Ga2EuS2Se2 (Pm), +3% biaxial strain parallel to (001) by PET-OMat-S (machine-learned potential) -> average volume per atom 26.6 Å³/atom
niobium(IV) oxide (NbO2) (Pa-3) by rVV10 -> average volume per atom 11.4 Å³/atom [expt.: NbO2 (I41/a): volume 11.69 Å³/atom (diffraction)]
rock-salt SnTe (Fm-3m) by RPBE -> average volume per atom 34.1 Å³/atom [expt.: volume 31.11 Å³/atom (diffraction)]
Si3Ge2Sn (P3m1), uniaxial strain ∥ [0001]: -1% by GFN1-xTB (tight binding) -> average volume per atom 24.0 Å³/atom
niobium monoarsenide (NbAs) (P-6m2) by r2SCAN -> average volume per atom 17.6 Å³/atom [expt.: NbAs (I41md): volume 17.39 Å³/atom (diffraction)]
NbHfNO3 (P21), -1.5% biaxial strain parallel to (001) by SevenNet-l3i5 (machine-learned potential) -> average volume per atom 11.3 Å³/atom
Zn6Cd2SeS5Te2 (Cmm2), +2% biaxial strain parallel to (001) by Stillinger-Weber (force field) -> average volume per atom 24.1 Å³/atom
Ni3ZrHf2Si3 (P21/m) by PBE -> average volume per atom 14.8 Å³/atom
Hf4CN2 (Cccm) by PBEsol -> average volume per atom 13.3 Å³/atom
InGa2Al2As5 (Cm), -2% biaxial strain in the (001) plane by PBE -> average volume per atom 24.1 Å³/atom
germanium oxide (GeO2) (R32) by PBE -> average volume per atom 19.4 Å³/atom [expt.: GeO2 (P42/mnm): volume 9.21 Å³/atom (diffraction)]
Cu3CoW2Ti2 (I4mm) by vdW-DF -> average volume per atom 14.5 Å³/atom
barium silicide (BaSi2) (R-3m) by LDA -> average volume per atom 25.2 Å³/atom [expt.: BaSi2 (P-3m1): volume 25.20 Å³/atom (diffraction)]
ZnSiSb2 (P3m1) by PBEsol -> average volume per atom 28.0 Å³/atom
Al4ZnMgSe8 (F-43m) by MACE-MPA-0 (machine-learned potential) -> average volume per atom 22.1 Å³/atom
cubic strontium zirconium oxide, +2% biaxial strain parallel to (111) by PBE -> average volume per atom 14.8 Å³/atom [expt.: unstrained SrZrO3 (Pnma): volume 13.79 Å³/atom (diffraction)]